Simulation summary

## tetragonal B2O4Zn (I-4, #82), temperature: 300
DFT (r2SCAN) results
c-axis lattice thermal conductivity at 300 K from the Boltzmann transport equation with r2SCAN: 28.48 W/m-K

## orthorhombic GeN2Si (Pna21, #33), temperature: 300
DFT (r2SCAN) results
c-axis lattice thermal conductivity at 300 K from the Boltzmann transport equation with r2SCAN: 63.10 W/m-K

## orthorhombic Al2O6Se (Pnnm, #58), temperature: 300
DFT (r2SCAN) results
c-axis lattice thermal conductivity at 300 K from the Boltzmann transport equation with r2SCAN: 28.29 W/m-K

## monoclinic O2W (P21, #4), temperature: 300
DFT (r2SCAN) results
c-axis lattice thermal conductivity at 300 K from the Boltzmann transport equation with r2SCAN: 28.40 W/m-K

## KY2AgO4 (P-3m1), temperature: 300
DFT (r2SCAN) results
c-axis lattice thermal conductivity at 300 K from the Boltzmann transport equation with r2SCAN: 4.88 W/m-K

## triclinic KLiNaP7 (P-1, #2), temperature: 300
DFT (r2SCAN) results
c-axis lattice thermal conductivity at 300 K from the Boltzmann transport equation with r2SCAN: 0.82 W/m-K

## rhombohedral Cd3Hg3Sb3Se12SnTl (R3, #146), temperature: 300
r2SCAN+rVV10 results
c-axis lattice thermal conductivity at 300 K from the Boltzmann transport equation with r2SCAN: 0.36 W/m-K

## tetragonal Cd5OS4 (I-4m2, #119)
DFT (r2SCAN) results
c-axis lattice thermal conductivity at 300 K from the Boltzmann transport equation with r2SCAN: 4.33 W/m-K

## PdPtS2 (Pmmm), temperature: 300
DFT (r2SCAN) results
c-axis lattice thermal conductivity at 300 K from the Boltzmann transport equation with r2SCAN: 43.58 W/m-K

## GeSi3C4 (I-42m), temperature: 300, grain: 20
DFT (r2SCAN) results
c-axis lattice thermal conductivity at 300 K from the Boltzmann transport equation with r2SCAN: 177.28 W/m-K

## trigonal AlAsBeTe (P3m1, #156), temperature: 300, grain: 20
DFT (r2SCAN) results
c-axis lattice thermal conductivity at 300 K from the Boltzmann transport equation with r2SCAN: 37.83 W/m-K

## P2O5 (P321), temperature: 300, grain: 20
DFT (r2SCAN) results
c-axis lattice thermal conductivity at 300 K from the Boltzmann transport equation with r2SCAN: 14.28 W/m-K

## rhombohedral As2Ga2Ge (R3m, #160), temperature: 300
DFT (r2SCAN) results
c-axis lattice thermal conductivity at 300 K from the Boltzmann transport equation with r2SCAN: 32.00 W/m-K

## orthorhombic La2S5Sn (Pbam, #55), temperature: 300
DFT (r2SCAN) results
c-axis lattice thermal conductivity at 300 K from the Boltzmann transport equation with r2SCAN: 3.43 W/m-K

## ZnTeO4 (Cmmm), temperature: 300
DFT (r2SCAN) results
c-axis lattice thermal conductivity at 300 K from the Boltzmann transport equation with r2SCAN: 22.74 W/m-K

## monoclinic AuS (P21/c, #14), temperature: 300
r2SCAN+rVV10 results
c-axis lattice thermal conductivity at 300 K from the Boltzmann transport equation with r2SCAN: 11.78 W/m-K

## CsAlTe2 (C2/c), temperature: 300
DFT (r2SCAN) results
c-axis lattice thermal conductivity at 300 K from the Boltzmann transport equation with r2SCAN: 0.25 W/m-K

## monoclinic InKSb4 (C2, #5), temperature: 300
r2SCAN+rVV10 results
c-axis lattice thermal conductivity at 300 K from the Boltzmann transport equation with r2SCAN: 0.50 W/m-K

## AgAl2Si2As5 (P21), temperature: 300, grain: 50
DFT (r2SCAN) results
c-axis lattice thermal conductivity at 300 K from the Boltzmann transport equation with r2SCAN: 7.71 W/m-K
bulk-normalised phonon thermal conductivity κph/κph,bulk at grain size d = 50 nm and T = 300 K (r2SCAN): 28 %

## monoclinic AsLa2Mo2O12Tl (C2/c, #15), temperature: 300
DFT (r2SCAN) results
c-axis lattice thermal conductivity at 300 K from the Boltzmann transport equation with r2SCAN: 1.23 W/m-K

## rhombohedral BaGa3Ge15In5Sr3 (R3, #146), temperature: 300
DFT (r2SCAN) results
c-axis lattice thermal conductivity at 300 K from the Boltzmann transport equation with r2SCAN: 0.45 W/m-K

## orthorhombic AsCdSbZn (P212121, #19), temperature: 300
DFT (r2SCAN) results
c-axis lattice thermal conductivity at 300 K from the Boltzmann transport equation with r2SCAN: 1.82 W/m-K

## Se5S (C2/c), temperature: 300
r2SCAN+rVV10 results
c-axis lattice thermal conductivity at 300 K from the Boltzmann transport equation with r2SCAN: 0.42 W/m-K

## tetragonal BeN2Si (P-4m2, #115), temperature: 300, grain: 20
DFT (r2SCAN) results
c-axis lattice thermal conductivity at 300 K from the Boltzmann transport equation with r2SCAN: 173.15 W/m-K

## trigonal CuScTe2 (P3m1, #156), temperature: 300
DFT (r2SCAN) results
c-axis lattice thermal conductivity at 300 K from the Boltzmann transport equation with r2SCAN: 3.08 W/m-K

## marcasite FeTe2 (Pnnm, #58), temperature: 300
DFT (r2SCAN) results
c-axis lattice thermal conductivity at 300 K from the Boltzmann transport equation with r2SCAN: 18.34 W/m-K
measured: thermal conductivity = 3.36 W/(m K) (polycrystal, 300 K, measured total)

## La2Pt2O7 (Fd-3m), temperature: 300
DFT (r2SCAN) results
c-axis lattice thermal conductivity at 300 K from the Boltzmann transport equation with r2SCAN: 13.04 W/m-K

## Si8BC8P (P3m1), temperature: 300, grain: 20
r2SCAN+rVV10 results
c-axis lattice thermal conductivity at 300 K from the Boltzmann transport equation with r2SCAN: 334.08 W/m-K

## rhombohedral AlF3, temperature: 300
DFT (r2SCAN) results
c-axis lattice thermal conductivity at 300 K from the Boltzmann transport equation with r2SCAN: 25.52 W/m-K
κL(isotopically pure)/κL(natural) − 1 (r2SCAN, 300 K): 0 %
measured: AlF3 (phase not stated): thermal conductivity = 0.31 W/(m K) (cross-plane, 0.194-0.544 um film on sapphire)

## rhombohedral InLuN2 (R-3m, #166), temperature: 300
r2SCAN+rVV10 results
c-axis lattice thermal conductivity at 300 K from the Boltzmann transport equation with r2SCAN: 13.43 W/m-K

## tetragonal BeO2Zn (I-42d, #122), temperature: 300
DFT (r2SCAN) results
c-axis lattice thermal conductivity at 300 K from the Boltzmann transport equation with r2SCAN: 23.47 W/m-K

## orthorhombic MgO3Zn2 (Imm2, #44), temperature: 300
DFT (r2SCAN) results
c-axis lattice thermal conductivity at 300 K from the Boltzmann transport equation with r2SCAN: 33.02 W/m-K
κL(isotopically pure)/κL(natural) − 1 (r2SCAN, 300 K): 7.8 %